Calculations on CaTi₂SnO₆ (210) in Pmc2₁ with r²SCAN+rVV10 yield a surface energy σ of 1.08 J m⁻².
With r²SCAN, we obtain for La₅Hg₂ in C2/c a total magnetic moment per atom of 0.00 Bohr magnetons per atom.
Calculations on Zn₂Sn₂AsP₃ (101) in C2 with r²SCAN yield a surface energy σ of 0.83 J m⁻².
With HSE, we obtain for KNaTeO₃ in P-3 a ΔEf of -1.46 eV per atom.
Calculations on Mg₂SeS in P-4m2 with HSE yield a computed minimum direct band gap of 3.83 eV.
Calculations on AlTaO₄ (aluminium tantalate) in Pbcn with HSE yield a BTE-calculated a-axis lattice thermal conductivity κL at T = 300 K at the HSE06 level of 13.85 W/(m·K), a κL along b at 300 K (BTE, HSE06) of 6.97 W/(m·K), a κL along c at 300 K (HSE06, phonon BTE) of 12.47 W/(m·K), a mean free path above which phonons carry half of the heat at 300 K (Boltzmann transport, HSE06) of 45.2 nm, an orientation-averaged phonon thermal conductivity at 300 K excluding phonon-isotope scattering (BTE with the HSE06 hybrid functional) of 11.13 W/(m·K) and a HSE06-BTE ratio of four-phonon to total scattering for heat-conducting modes at T = 300 K of 4.6 %. In the lab, AlTaO4 (C2/m) shows a thermal conductivity of 3.9 W/(m K) (polycrystal, 94.5% dense, 298 K, laser flash with DSC heat capacity).
With Meep, on r²SCAN, we obtain for MgZr₃Pd₁₂ in P4/mmm a WGP ER (λ = 248 nm) of 25.2 dB and a wire-grid polarizer transmittance at 248 nm of 50 %.
With r²SCAN, we obtain for MgNi₄Zn₈ in I4/mmm a ΔEf of -0.21 eV per atom.
With G0W0@r²SCAN, we obtain for Ti₅CuSb₃ in P6₃/mcm a G0W0 electron lifetime at 2 eV of 3.9 fs, a λ_IMFP of electrons at an energy of 2 eV (G0W0) of 0.6 nm, a λ_IMFP of electrons at an energy of 5 eV (G0W0) of 0.4 nm, a quasihole lifetime at 2 eV from one-shot GW of 5.1 fs and a hot-hole inelastic mean free path λh at 2 eV from one-shot GW of 1.3 nm.
With r²SCAN, we obtain for CaPdIn in P-62m a total magnetic moment per atom of 0.00 Bohr magnetons per atom.
Calculations on Tl₂Nb₃Cl₉ in C2/m with r²SCAN+rVV10 yield a bulk modulus B of 22 GPa.
With r²SCAN, we obtain for Fe₄AlGe (31-2) in C2/m a vacuum work function of 4.56 eV.
With r²SCAN, we obtain for the (110) facet of KLiSO₄ (lithium potassium sulphate) in Pna2₁ an ionization potential (IP) of 6.34 eV.
With r²SCAN, we obtain for ScAgAl₂ (111) in P4/mmm a vacuum work function of 3.77 eV.
Calculations on MnTa₄S₈ in P6₃/mmc with r²SCAN+rVV10 yield a mass density of 7.24 g/cm^3, a ΔE vs. competing phases of -12 meV/atom, an atomization energy per atom of 6.01 eV per atom and a DOS at the Fermi level of 0.35 per eV per atom.
With G0W0@r²SCAN, we obtain for Cu3In2 in P-3m1 a G0W0 electron lifetime at 2 eV of 15.7 fs, a λ_IMFP of electrons at an energy of 2 eV (G0W0) of 18.3 nm, a λ_IMFP of electrons at an energy of 5 eV (G0W0) of 4.6 nm, a quasihole lifetime at 2 eV from one-shot GW of 18.1 fs and a hot-hole inelastic mean free path λh at 2 eV from one-shot GW of 3.2 nm.